DFT results

| Crystal | Symmetry | Method | Result | expt. |
|---|---|---|---|---|
| NaCl-type uranium antimonide | - | AM05+SOC | DOS near E_F (about ±0.2 eV) 3.346 states/eV per atom; maximum atom-resolved spin moment 1.863 μB; maximum absolute m_orb over all atomic sites 3.269 μB | ordered moment 2.8 μB (for U) |
| Mg3BN3 | P63/mmc | r2SCANh | theoretical min. direct gap 2.423 eV | - |